formula, symmetry, system, theory, remark, result, observed
NiPSe3, "C2/m, #12", -, PBE, doubtful: it includes the strain energy of another functional's geometry, E_f -0.15 eV/atom, -
AgKO, "I4/mmm, #139", +4.5% [110]/[001] shear strain, r2SCAN, doubtful, harmonic average of the effective mass of holes over crystal directions 3.257 mₑ, -
Cd2SSe, P-4m2, -1.2% biaxial strain in the (001) plane, PBE, -, calculated direct band gap 0.692 eV, -
CaPbHf2O6, Amm2, -, PBE, doubtful: it includes the strain energy of another functional's geometry, E_f -2.98 eV/atom, -
hexagonal LaBr3, -, -, PBE, -, theoretical density 4.858 g cm⁻³; mean nearest-neighbour distance 3.106 angstrom; a 8.148 angstrom; cell length c 4.502 angstrom; average nearest-neighbor distance at the 11-coordinate Br site 3.516 angstrom, "density = 5.06 g/cm³, a = 7.97, c = 4.51 Å (Y(OH)3 type)"
VO2(R), -, uniaxially strained by +3% along [100], PBEsol, -, cell volume per atom 9.7 Å³ per atom, unstrained VO2 (P42/mnm): volume = 9.77 Å³/atom (diffraction)
AuTa, P4/mmm, on the lattice of AuCu, PBEsol, -, wavenumber of the lowest-lying optical phonon at the Brillouin zone centre (negative if imaginary) 174.6 cm-1, -
ordered Mg0.125Cd0.25Zn0.625Te, "P3m1, #156", -, PET-MAD-S 1.6 (machine-learned potential), -, E_f -0.63 eV/atom, -
Re3Te2Se2Br, -, "sheet, +1% biaxial strain in its plane", HSE06@PBE, -, ionisation energy 6.34 eV, -
Ta3Te4, "P63/m, #176", -, MACE-MPA-0 (machine-learned potential), -, cell volume per atom 25.8 Å³ per atom, -
FeMoCa2Si2, "P-4m2, #115", -, PBE, -, magnetic moment per atom 0.39 μB per atom, -
body-centered cubic Mg, -, -, PET-OMat-S (machine-learned potential), -, ΔE relative to P63/mmc 19.89 meV/atom, -
SnHfO4, "Pmma, #51", "ε_biax = -4.5% in the (100) plane, all other strains zero", r2SCAN, -, calculated direct band gap 4.106 eV, -
NbAg, Pmma, -, r2SCAN, -, cell volume per atom 17.4 Å³ per atom, -
GaLiGe, "P63mc, #186", -, PBEsol, -, a 4.196 angstrom; cell length c 6.769 angstrom; theoretical density 4.804 g cm⁻³; mean nearest-neighbour distance 2.606 angstrom; minimum distance from Ga to its nearest neighbors 2.542 angstrom; first-shell Ga bond distance (max.) 2.772 angstrom, "a = 4.17, c = 6.78 Å (hexagonal, X-ray diffraction), density = 4.84 g/cm³ (hexagonal, from lattice constants)"
Ni2HfSi2, "I4/mmm, #139", biaxially strained by +1% in the (001) plane, PBEsol, -, out-of-plane strain ε⊥ for the (001) orientation -1.064 %, -
kappa-Al2O3, -, biaxially strained by -2% in the (001) plane, rigid-ion Morse (force field), -, energy difference ΔE with respect to the unstrained lattice 10.39 meV/atom; average in-plane stress (σxx + σyy)/2 (tensile > 0) -9.842 GPa, -
ZrSi5C4Ge2, R3, -, MACE-MPA-0 (machine-learned potential), -, wavenumber of the lowest-lying optical phonon at the Brillouin zone centre (negative if imaginary) 102.2 cm-1, -
Zn3PBi, "Pmm2, #25", biaxially strained by +2.4% in the (001) plane, PBE, doubtful, energy difference ΔE with respect to the unstrained lattice 4.372 meV/atom, -
half-Heusler TaFeSb, F-43m, -1.5% uniaxial strain along [110], GLLB-SC, doubtful, harmonic average of the effective mass of holes over crystal directions 1.044 mₑ, -
Al3Ga2Sc2N7, "Cm, #8", biaxially strained by -2.4% in the (001) plane, PBEsol, -, first-shell Sc bond distance (max.) 2.219 angstrom; out-of-plane strain ε⊥ for the (001) orientation 1.615 %, -
WTiSe2, "P-3m1, #164", -, PBE, -, average DOS within approximately ±0.2 eV of the Fermi level 0.742 states/eV per atom; average band velocity magnitude at EF 3.824 10⁵ m/s, -
ilmenite SnZnO3, -, biaxially strained by +3% in the (0001) plane, PBEsol, -, a 5.475 angstrom; cell length c 13.67 angstrom; theoretical density 6.518 g cm⁻³; mean nearest-neighbour distance 2.058 angstrom; minimum distance from Zn to its nearest neighbors 2.053 angstrom; first-shell Zn bond distance (max.) 2.344 angstrom, "unstrained SnZnO3 (R-3): a = 5.284, c = 14.091 Å (powder, X-ray diffraction)"
ZrSiN2O, "Cm, #8", -, PBE, doubtful, calculated band gap Eg 2.81 eV, -